Calculated properties

| formula | symmetry | system | theory | remark | result | experiment |
|---|---|---|---|---|---|---|
| aluminum tantalate (AlTaO$_4$) | Cmmm, orthorhombic | - | DFT (PBE) | - | volume 10.6 Å³/atom | AlTaO4 (C2/m): volume = 11.73 Å³/atom (diffraction) |
| TaGaPbO$_6$ | P312, trigonal | - | DD-r2SCANH with spin-orbit coupling | - | excess of the least direct gap over the band gap by DD-r2SCANH 0.05 eV | - |
| VTaO$_5$ | P4/nmm, tetragonal | - | DFT (r2SCAN) | - | density 5.62 g/cm³; cohesive energy 6.64 eV/atom | - |
| SrRbBr$_3$ | Cmcm, orthorhombic | - | optB86b-vdW | - | magnetic moment 0.00 μB/atom | - |
| Mn$_3$Hg$_2$O$_8$ | C2/m, monoclinic | - | r2SCAN+U | - | largest atomic moment 2.68 μB; magnetisation 0.00 T; lead of parallel spins over the best other order -1 meV per magnetic atom | - |
| Mg(OH)2 | Pmn21 | - | vdW-DF-cx | - | magnetic moment 0.00 μB/atom | - |
| Cr$_5$K$_2$S$_8$ | R$\bar{3}$m, rhombohedral | - | DFT (PBE) | - | volume 21.1 Å³/atom | - |
| Mg$_2$NF | I4$_1$/amd, tetragonal | - | DFT (r2SCAN) | - | density 3.10 g/cm³; energy above competing phases 4 meV/atom; cohesive energy 4.29 eV/atom | density = 3.07 g/cm³ (tetragonal, X-ray density, powder X-ray diffraction) |
| CrFe$_4$Ba$_3$O$_{12}$ | C2, monoclinic | - | r2SCAN+U | - | formation energy -2.25 eV/atom | - |
| lead sesquioxide (Pb$_2$O$_3$) | P2$_1$/c, monoclinic | - | DFT (r2SCAN) | - | formation energy -1.10 eV/atom | formation enthalpy = -491.7 kJ/mol (298 K) |
| SnAlSr | P$\bar{6}$m2, hexagonal | - | DFT (r2SCAN) | - | density 4.41 g/cm³; energy above competing phases 21 meV/atom; cohesive energy 3.39 eV/atom; states at Fermi level 0.36 per eV per atom | - |
| orthorhombic terbium cobaltite | - | - | DFT (PBE) | 4f moments left out | magnetic moment 0.00 μB/atom | - |
| KMn2AsS | Cmcm | element: Mn | r2SCAN+U+V (U and V by linear response) | - | largest moment of an atom by r2SCAN+U+V 4.31 μB | - |
| zinc ferrite (ZnFe$_2$O$_4$) | P4$_1$22, tetragonal | - | r2SCAN+U | - | magnetic moment 0.00 μB/atom | - |
| TiMg$_3$BaN$_4$ | Cm, monoclinic | - | DFT (r2SCAN) | - | magnetic moment 0.00 μB/atom | - |
| SnB$_6$O$_4$N$_4$ | P1, triclinic | - | DFT (r2SCAN) | - | volume 10.8 Å³/atom | - |